Computed values

formula, space group, system, theory, remark, result, lab value
ZnMg₂CdS₃Se, "Cm, #8", biaxially strained by -2.4% in the (001) plane, PBEsol+D3(BJ), -, "hole mass (harmonic mean over directions) 0.469 m_e; energy relative to the unstrained cell 4.763 meV/atom; mean in-plane stress, positive in tension -1.409 GPa", -
HfNF, "P1̄, #2", -, DFT (PBE), -, lattice constant a 5.574 Å; lattice constant b 5.612 Å; lattice constant c 5.787 Å; density 8.513 g/cm³; mean distance to the nearest neighbour 2.069 Å; shortest distance from F to its first shell of neighbours 2.100 Å, -
fcc Au, -, -, PBE+SOC, -, density of states within about 0.2 eV of the Fermi level 0.302 states/eV per atom; mean Fermi velocity 12.70 10⁵ m/s, -
AlInScN₃, "P3m1, #156", biaxially strained by -0.5% in the (0001) plane, DFT (PBEsol), -, volume 10.6 Å³/atom, -
TaTiN₂, "P4/mmm, #123", -, DFT (r2SCAN), -, density of states within about 0.2 eV of the Fermi level 0.445 states/eV per atom; energy relative to the R-3m structure -3.68 meV/atom, -
ZnCdSSe, "P3m1, #156", biaxially strained by +2.4% in the (0001) plane, PBE+D4, -, calculated band gap 1.14 eV, "Cd0.5Zn0.5S0.5Se0.5 (wurtzite, P63mc): band gap = 2.45 eV (film, 300 K, optical transmission)"
PbCuP₂, "I4̄2d, #122", -, DFT (PBE), -, density of states within about 0.2 eV of the Fermi level 0.515 states/eV per atom, -
TiBaO₂S, "P4/mmm, #123", -, MACE-MPA-0 (machine-learned potential), -, shear modulus (Hill average) 61.90 GPa; Young's modulus (Hill average) 156.9 GPa; elastic constant C11 191.3 GPa; elastic constant C12 131.5 GPa; elastic constant C13 47.56 GPa; elastic constant C33 189.9 GPa, -
Pt2Mo-type VNi2, Immm, -, DFT (PBEsol), -, formation energy -0.26 eV/atom, -
TiHfZrSr₃O₉, "Amm2, #38", -, DFT (r2SCAN), -, hole mass (harmonic mean over directions) 1.427 m_e, -
CaCdPI, Pmm2, at 1 GPa, DFT (r2SCAN), -, lowest optical phonon at the zone centre (negative if imaginary) 31.70 cm⁻¹, -
Pt₂Ti₂SiGe, "P4̄m2, #115", -, PET-OMat-S (machine-learned potential), -, volume 17.5 Å³/atom, -
half-Heusler CoZrAs, -, -, DFT (LDA), -, formation energy -0.97 eV/atom, -
α-Zr, -, biaxially strained by -3% in the (101̄0) plane, PET-OMat-S (machine-learned potential), without LO-TO splitting, highest zone-center phonon 158 cm-1, -
CoMnY₂O₆, "P6̄m2, #187", biaxially strained by +1% in the (112̄0) plane, DFT (PBEsol), not the ground state, calculated band gap 0.00 eV, -
ordered Cd₀.₅Zn₀.₅S, "R3m, #160", -, PET-MAD-S 1.6 (machine-learned potential), -, formation energy -0.89 eV/atom, -
Sr2HfZrO6, I4/m, -, MACE-MPA-0+D3(BJ) (machine-learned potential), without LO-TO splitting, highest zone-center phonon 793 cm-1, -
TiHfSi₂O₈, "Pmmm, #47", "(010) biaxial strain, ε∥ = -4.5%, ε⊥ = 0", DFT (r2SCAN), -, electron effective mass 0.73 m_e, -
Ti₂ZrBa₃O₉, "P3̄m1, #164", +1.5% [0001]/[11̄00] shear strain, DFT (PBEsol), doubtful, hole mass (harmonic mean over directions) 1.174 m_e, -
wurtzite AlN, "P6₃mc, #186", -, hybrid DFT (HSE06), -, calculated smallest direct gap 5.712 eV, "band gap = 6.2 eV (adamantine, 300 K)"
Ga₅In₃Te₃Se₅, "P3m1, #156", biaxially strained by +1.5% in the (0001) plane, DFT (LDA), doubtful: the gap is so narrow that the bands may be crossed or inverted, calculated band gap 0.06 eV, -
Ta2WMo2, Fmmm, "+3% biaxial strain in the (001) plane, other dimensions held", PET-OMat-S (machine-learned potential), -, "energy relative to the unstrained cell 44.83 meV/atom; mean in-plane stress, positive in tension 13.38 GPa", -
Ba3Ti3O8, C2/m, +2% uniaxial strain along [100], PET-OMat-S (machine-learned potential), -, volume 14.5 Å³/atom, -
CoAl, Pm-3m, on the lattice of RuAl, LAK, -, density of states within about 0.2 eV of the Fermi level 0.709 states/eV per atom; mean Fermi velocity 4.274 10⁵ m/s; largest spin moment on one atom 0.960 μB, -
RuCo3Ni2, Pmmm, -, MS2, -, magnetic moment 1.06 μB/atom, -
ZrHfAl₄C₅, "R3m, #160", biaxially strained by +3% in the (0001) plane, DFT (PBEsol), -, volume 12.4 Å³/atom, -
RbGeBr₃, "Pm3̄m, #221", in the unit cell of RbSnBr₃, DFT (PBE), -, mean distance to the nearest neighbour 3.183 Å; mean distance from the Ge site to its 6 nearest neighbours 2.940 Å, -
Zr₆CN₃, "R3, #146", -, DFT (PBE), -, volume 14.8 Å³/atom, -
ordered Sn₀.₅Ge₀.₅O₂, "Cmmm, #65", biaxially strained by +2% in the (001) plane, DFT (PBE), -, calculated band gap 0.48 eV, -
ordered GaP₀.₈As₀.₂, "R3m, #160", +1.6% [11̄00] uniaxial strain, SevenNet-l3i5 (machine-learned potential), -, "energy relative to the unstrained cell 1.688 meV/atom; uniaxial stress, positive in tension 1.592 GPa", -
ordered Ge₂.₅Si₀.₅N₄, "R3̄m, #166", biaxially strained by -2.4% in the (0001) plane, DFT (PBEsol), -, volume 9.3 Å³/atom, -
GaS, -, "2D sheet, both in-plane lattice constants changed by +4.5%", DFT (PBE), -, "energy relative to the unstrained cell 31.12 meV/atom; mean in-plane stress, positive in tension 3.676 N/m", -